Q: What does r2SCAN+rVV10 give for SrPtZn (space group Pnma)?
A: The energy width of the hyperbolic regime is 0.00 eV, the C* (CIE L*C*h) is 10, the lightness index L* is 79, the CIE a* is -7, the CIE 1976 colour parameter b* is 7 and the smallest principal plasma frequency ħω_p is 3.75 eV.

Q: What does r2SCAN+rVV10 give for Zr5Sb4 (space group P63/mcm)?
A: The density is 7.90 g/cc, the formation energy with respect to competing phases is 44 meV/atom, the E_coh is 5.37 eV per atom and the N(E_F) is 0.69 per eV per atom.

Q: What does DFT (r2SCAN) give for BT2 (space group C2)?
A: The cell volume per atom is 12.8 Å³/atom.
In the lab, it shows a volume of 12.70 Å³/atom (293 K, diffraction).

Task: estimate the DFT (r2SCAN) result for MgB4 (space group Pnma).
Answer: ε_∞ 10.54, min ω_opt(Γ) 92 cm⁻¹ and highest optical phonon frequency for q → 0 including the nonanalytic term 1135 cm⁻¹

Q: What does r2SCAN+rVV10 give for RbCu3Br2Cl2 (space group C2)?
A: The density is 4.12 g/cc, the formation energy with respect to competing phases is 58 meV/atom and the E_coh is 3.21 eV per atom.

Task: estimate the r2SCAN, of the electrons alone, at long wavelengths result for RuTeSe (space group P213).
Answer: index of refraction 4.095 and birefringence Δn 0.000

Task: estimate the DFT (PBEsol) result for nickel digermanide (space group Cmce).
Answer: cell volume per atom 14.7 Å³/atom

Task: estimate the DFT (r2SCAN) result for Ba(N3)I (space group P4/nmm).
Answer: cell volume per atom 24.3 Å³/atom

Task: estimate the hybrid DFT (HSE06) result for aluminium thiophosphate (space group I222).
Answer: calculated band gap 3.39 eV

Q: What does r2SCAN+rVV10 give for KAuPo (space group P6_3/mmc)?
A: The cell volume per atom is 32.5 Å³/atom.

Q: What does DFT (PBEsol) give for Th2PdC2 (space group I4/mmm)?
A: The logarithmic average phonon frequency ω_log with spin-orbit coupling is 29.4 meV and the λ_ep⟨(ħω)²⟩ including spin–orbit effects is 468 meV².

Task: estimate the DFT (r2SCAN) result for Ni2GeP5 (space group C2/m).
Answer: calculated band gap 0.00 eV

Q: What does DFT (r2SCAN) give for Zr2InN MAX phase?
A: The resistivity ρ at 300 K is 31.5 μΩ-cm.

Q: What does r2SCAN's bands fitted to HSE06's (with spin-orbit coupling) give for Ga4As3SCl (space group Pmn2_1) (temperature: 300, bands: hse06, carriers: electrons, doping: 19)?
A: The HSE06 band gap of the underlying bands, including spin–orbit coupling is 1.48 eV.

Q: What does hybrid DFT (HSE06) give for Sc2Ta4O2Se11 (space group C2/m)?
A: The calculated minimum vertical gap between the valence and conduction bands is 0.23 eV and the calculated SOC-corrected band gap is 0.17 eV.

Q: What does DD-RSH-CAM with spin-orbit coupling give for ZnBe(SeCN)4 (space group P2_1)?
A: The calculated energy by which the lowest direct gap exceeds the band gap with the DD-RSH-CAM functional is 0.05 eV.

Task: estimate the r2SCAN+rVV10 result for Tl2BaI4 (space group I4/mmm).
Answer: density 6.12 g/cc, formation energy with respect to competing phases 78 meV/atom and E_coh 3.05 eV per atom

Q: What does DFT (r2SCAN) give for Ti3MoB2 (space group Amm2) (remark: the magnetic order is undecided)?
A: The largest atomic magnetic moment is 0.20 μB, the μ_0M_s is 0.10 T, the absolute value of the spin polarization at E_F is 0.0 % and the energy gain of the FM state over the most stable alternative spin configuration is 0.1 meV per magnetic atom.

Task: estimate the optB86b-vdW result for InC2N3 (space group Ama2).
Answer: formation energy 0.29 eV per atom

Q: What does r2SCAN+rVV10 give for BaSb2 (space group P21/m)?
A: The cell volume per atom is 35.3 Å³/atom.

Task: estimate the DFT (r2SCAN) result for Ni3Be2Si4 (space group I-4m2).
Answer: formation energy -0.32 eV per atom

Task: estimate the hybrid DFT (HSE06) result for ZnInAsTe (space group Pmn21).
Answer: calculated band gap 1.24 eV

Q: What does DFT (LDA) give for elpasolite Cs2NaLaBr6 (space group Fm-3m)?
A: The TD-DFT reflectivity R at λ = 58.4 nm is 4.1 %, the TD-DFT reflectivity R at λ = 30.4 nm is 0.34 %, the absorption length at 58.4 nm (TDDFT) is 13.7 nm, the absorption length at 30.4 nm (TDDFT) is 107.5 nm and the absorption length ratio L_abs(30.4 nm)/L_abs(58.4 nm) is 7.9.

Task: estimate the r2SCAN+rVV10 result for CaRu2Al2B (space group P4/mmm).
Answer: cell volume per atom 16.1 Å³/atom